Calculated properties

At the HSE06 level, hexagonal Ni2Co3Pd (space group #187) (-1.5% (11-20) biaxial strain) (remark: doubtful: the run may have ended in a false, metastable or unconverged electronic or spin state) shows a volume of 12.7 Å³ per atom.

At the PBEsol+D3(BJ) level, tetragonal BaAgC2 (space group #123) shows a volume of 17.9 Å³ per atom.

According to r²SCAN, CaCdSe2 (space group P4/mmm) has a volume of 24.7 Å³ per atom.

According to PBEsol, Sn4SiGe5 (space group R3m) has a volume of 27.1 Å³ per atom.

According to SevenNet-0 (machine-learned potential), tetragonal MgFeGa (space group #107) (remark: not the ground state) has a volume of 14.7 Å³ per atom.

At the r²SCAN level, BaLaZn2Si2 (space group P-3m1) shows a volume of 24.6 Å³ per atom.

At the SOGGA level, orthorhombic BiSbS2O2 (space group #63) shows a volume of 17.6 Å³ per atom.

According to r²SCAN, trigonal RaCd2Sb2 (space group #164) has a volume of 34.1 Å³ per atom.

At the r2SCAN+D3(BJ) level, tetragonal AgCuHgSnS4 (space group #82) (+1% (100) biaxial strain) shows a volume of 22.7 Å³ per atom.

At the PBEsol level, ceria (CeO2) shows a volume of 13.1 Å³ per atom. As measured, CeO2 (Fm-3m) has a volume of 13.19 Å³/atom (295 K, diffraction).

According to N12, orthorhombic SiO2 (space group #46) (remark: doubtful) has a volume of 18.2 Å³ per atom. Experimentally, SiO2 (P3221) has a volume of 12.58 Å³/atom (298 K, diffraction).

At the PBEsol level, tetragonal PtAl (space group #129) shows a volume of 14.6 Å³ per atom.

According to PBEsol, hexagonal Sc3RuGa3Ge2 (space group #189) has a volume of 17.0 Å³ per atom.

According to PET-MAD-S 1.6 (machine-learned potential), ilmenite-type CdSnO3 (+1.2% (10-10) biaxial strain) has a volume of 13.2 Å³ per atom.

At the PBEsol level, BaMgOPo (space group P63mc) (+1% biaxial strain in the (0001) plane) shows a volume of 28.0 Å³ per atom.

At the PET-OMAD-S (machine-learned potential) level, rhombohedral Pb3SnS3Se (space group #160) shows a volume of 25.8 Å³ per atom.

At the PBEsol level, LiLa2NbO6 (space group P21/c) shows a volume of 12.7 Å³ per atom.

At the r²SCAN level, CsTlHfF6 (space group P312) shows a volume of 23.7 Å³ per atom.

According to PBEsol, BaSrAu2P2 (space group Imm2) has a volume of 23.7 Å³ per atom.

At the r2SCANh level, rhombohedral ordered Hg0.75Zn0.25Se (space group #160) (+1% (11-20) biaxial strain) shows a volume of 27.8 Å³ per atom.

According to GFN1-xTB (tight binding), pyrite-type SiN2 (uniaxially strained by +1.5% along [110]) has a volume of 7.8 Å³ per atom.

According to r²SCAN, tetragonal SiTe2 (space group #122) has a volume of 34.6 Å³ per atom.

At the r²SCAN level, tetragonal ordered Mg0.5Zn0.5O (space group #129) (4/4 superlattice) shows a volume of 9.5 Å³ per atom.

At the EAM (force field) level, ZrPd3Au2 (space group Cmmm) (+1% biaxial strain in the (001) plane) shows a volume of 17.2 Å³ per atom.

According to HSE06, SrCaAg2Ni2Si4 (space group C222) has a volume of 17.7 Å³ per atom.

According to r²SCAN, trigonal HfV3Si2C6 (space group #156) has a volume of 11.7 Å³ per atom.

At the PBEsol level, monoclinic Sc2SiSe (space group #12) shows a volume of 19.8 Å³ per atom.

At the SG4 level, tetragonal Li2ZnAsS4 (space group #121) shows a volume of 20.1 Å³ per atom.

According to r²SCAN, rhombohedral SrCuZnGa (space group #160) has a volume of 21.9 Å³ per atom.

At the HSE06 level, tetragonal NbV2 (space group #141) shows a volume of 14.8 Å³ per atom.

According to PBEsol, Tl2PbCl4 (space group C2/m) has a volume of 33.7 Å³ per atom.

At the MS-B86bl level, Sr2PtZn (space group P4/mmm) shows a volume of 27.7 Å³ per atom.